Compound  Space group  Case  Functional  Remark  net spin moment [μ_B/atom]  observed
Co4Al3Sn  P4/mmm  at the lattice parameters of Co4Al3Ge  PBEsol+SOC  -  0.11  -
CrAl  Pm-3m  -  PBEsol  not the ground state  1.32  -
Er2BiS2  I4/mmm  -  PBEsol  doubtful  1.11  -
CuPbF6  R-3  -  PBEsol  -  0.12  -
CoNiO3  R-3  -  PBEsol+SOC  -  0.20  -
Heusler TiCo2Ge  -  -  LDA  -  0.37  saturation moment per atom 0.485 μB (L2_1)
RuCo3Ni2  P3m1  -  r2SCAN  -  1.19  -
karelianite (vanadium trioxide)  -  +2.4% axial strain along [0001] at fixed cross-section  PBEsol  -  0.44  -
vanadium(IV) telluride  P-3m1  -  HSE12  -  0.49  -
ScMnNiPt  F-43m  -  LDA  -  1.05  -
Sc2CoIn  P4/mmm  -1.5% biaxial strain in the (100) plane, other dimensions held  PBEsol  -  0.15  -
Mg2YFe2  I4/mmm  -  r2SCAN+SOC  -  0.82  -
VZrS3Te  P3m1  -  LDA  -  0.19  -
MgGdPtGe2  I-4m2  -  r2SCAN  -  1.41  -
Ag2CoAl3  P4/mmm  -  r2SCAN+SOC  -  0.13  -
FeRh2In  P4/mmm  -1.5% uniaxial strain along [100]  r2SCAN+rVV10  -  1.16  -
Ba2MnZn2As2O2  I4/mmm  -0.5% biaxial strain in the (001) plane  r2SCAN  -  0.54  -
VCu3  Pm-3m  -  MS1  -  0.83  -
VAl2F4  I4/mmm  -  r2SCAN  -  0.33  -
Co2NiIn2  R3m  at the lattice parameters of Co2NiAl2  PBEsol  -  0.34  -
NiZrF6  R-3m  at the lattice parameters of PdZrF6  HSE06  -  0.25  -
PtNi5  P2/m  -  PBEsol  -  0.58  -
Mn2CoGe  F-43m  uniaxial strain ∥ [001]: +0.75%  PBEsol+SOC  doubtful  0.75  unstrained Mn2CoGe (F-43m): saturation moment per atom 0.7475 μB (polycrystal, 5 K, SQUID)
FeZn5  R32  -  LDA  not the ground state  0.22  -